Sc2Fe3Ge4 (Fmmm) was studied in r2SCAN meta-GGA, where its log moment slope with log volume equals 0.91 and its hydrostatic bulk modulus equals 103 GPa.
Ta₂VW (Fm3̄m) was studied in r2SCAN meta-GGA, where its log moment slope with log volume equals 2.69 and its hydrostatic bulk modulus equals 200 GPa.
MoCo₃Ga₂ (P4/mmm) was studied in r2SCAN meta-GGA, where its log moment slope with log volume equals 3.23 and its hydrostatic bulk modulus equals 170 GPa.
Sr₂Co₂Ge₂N (C2/m) was studied in r2SCAN meta-GGA, where its log moment slope with log volume equals 1.63 and its hydrostatic bulk modulus equals 59.5 GPa.
Within r2SCAN meta-GGA, Co₂CuGe (I4/mmm) is found to have a log moment slope with log volume of 2.79 and a hydrostatic bulk modulus of 170 GPa.
Within r2SCAN meta-GGA, CrMn2CuN (P-4m2) is found to have a log moment slope with log volume of 0.80 and a hydrostatic bulk modulus of 129 GPa.
Within r2SCAN meta-GGA, VCoRuRh (Pmmm) is found to have a log moment slope with log volume of 2.78 and a hydrostatic bulk modulus of 248 GPa.
Within r2SCAN meta-GGA, Ca2NiPt4Sb3 (P-4m2) is found to have a log moment slope with log volume of 1.65 and a hydrostatic bulk modulus of 105 GPa.
Zr3Fe8Ge (R3m) was studied in r2SCAN meta-GGA, where its log moment slope with log volume equals 1.00 and its hydrostatic bulk modulus equals 145 GPa.
Within r2SCAN meta-GGA, Cr₃CoB₃ (Cmcm) is found to have a log moment slope with log volume of 6.84 and a hydrostatic bulk modulus of 215 GPa.
Sc₈FeCu₂ (C2/m) was studied in r2SCAN meta-GGA, where its log moment slope with log volume equals 5.82 and its hydrostatic bulk modulus equals 70.5 GPa.
Within r2SCAN meta-GGA, Ag₂CrSe₂F (Pmmn) is found to have a log moment slope with log volume of 0.45 and a hydrostatic bulk modulus of 72.5 GPa.
TiNb₂S₄ (C2/m) was studied in r2SCAN meta-GGA, where its log moment slope with log volume equals 0.65 and its hydrostatic bulk modulus equals 105 GPa.
Ta₆CrAl (Pm3̄) was studied in r2SCAN meta-GGA, where its log moment slope with log volume equals 2.33 and its hydrostatic bulk modulus equals 186 GPa.
Within r2SCAN meta-GGA, Sc₄CoCu₃ (P4/mmm) is found to have a log moment slope with log volume of 1.60 and a hydrostatic bulk modulus of 96.3 GPa.
Within r2SCAN meta-GGA, Sc₄NiIr₃ (I4/mmm) is found to have a log moment slope with log volume of 12.8 and a hydrostatic bulk modulus of 161 GPa.
Within r2SCAN meta-GGA, Y₂FeNi₉ (Cmmm) is found to have a log moment slope with log volume of 0.90 and a hydrostatic bulk modulus of 159 GPa.
Ti₂NiIr₂CuAl₂ (P4̄m2) was studied in r2SCAN meta-GGA, where its log moment slope with log volume equals 0.70 and its hydrostatic bulk modulus equals 202 GPa.
Within r2SCAN+U, MgMnF₄ (C2/c) is found to have a log moment slope with log volume of 0.03 and a hydrostatic bulk modulus of 83.0 GPa.
Within r2SCAN meta-GGA, TiV₆Cr₂ (C2/m) is found to have a log moment slope with log volume of 17.4 and a hydrostatic bulk modulus of 122 GPa.
Within r2SCAN meta-GGA, GdCu₄Ag (F4̄3m) is found to have a log moment slope with log volume of 0.05 and a hydrostatic bulk modulus of 117 GPa.
Within r2SCAN meta-GGA, Y₃Zn₃Si (Imm2) is found to have a log moment slope with log volume of -1.01 and a hydrostatic bulk modulus of 71.2 GPa.
MnGe (P213) was studied in r2SCAN meta-GGA, where its log moment slope with log volume equals 1.28 and its hydrostatic bulk modulus equals 76.7 GPa. Experiment gives MnGe (P213) a bulk modulus of 106 GPa (cubic B20, powder, neutron diffraction under pressure).
Within r2SCAN+rVV10, Ta₇S₁₂ (C2/m) is found to have a log moment slope with log volume of 3.08 and a hydrostatic bulk modulus of 64.0 GPa.